When a (010)-oriented surface of Hg3Zn2Se2Te3 [Cm, no. 8] (6.5 Å thick layer) is calculated with r2SCAN, the average nearest-neighbor distance ⟨dNN⟩ is 2.561 angstrom, the film thickness (nucleus to nucleus) is 4.997 angstrom and the shortest nearest-neighbor distance is 2.402 angstrom.
We ran GW (G₀W₀@r2SCAN) on a sheet of Bi2Te3 [R3m] (3 layers) and found that its theoretical Eg is 0.91 eV. As measured, Bi2Te3 (rhombohedral tetradymite, R-3m) has a band gap of 0.14 eV (film, 10 layers, 300 K, ARPES).
We ran r2SCAN on a neutral Hf vacancy defect (site 2 of 3) in Hf3ZrTi2N6 (hafnium zirconium titanium nitride) [P1, no. 1] (36-atom supercell) and found that its density of states N(E) averaged over approximately EF ± 0.4 eV is 0.306 states/eV per atom.
We ran PBEsol+DMFT on a (101)-oriented surface of intermetallic YMn2Ga4 [I4/mmm, no. 139] (8.0 Å thick layer) and found that its theoretical Eg is 0.00 eV.
When HfZr2TiN4 [P-6m2] is calculated with optB88-vdW, the density of states N(E) averaged over approximately EF ± 0.2 eV is 0.299 states/eV per atom.
When a (0001)-oriented surface of TaAlSi (tantalum aluminum silicide) [P3212, no. 153] (6.7 Å thick layer) is calculated with r2SCAN, the average nearest-neighbor distance ⟨dNN⟩ is 2.615 angstrom, the film thickness (nucleus to nucleus) is 4.488 angstrom and the shortest nearest-neighbor distance is 2.574 angstrom.
We ran AM05 on a Nb atom occupying a Pb lattice site in altaite (lead(II) telluride) (substituted fraction x = 1/16) (remark: doubtful) and found that its ΔE_sub is 2.23 eV.
We ran r2SCAN+D3(BJ)-ATM on a neutral H interstitial in CsScHgF6 [P312] (27-atom cell) and found that its total magnetic moment per cell is 1 μ_B and its maximum atom-resolved spin moment is 0.310 μ_B.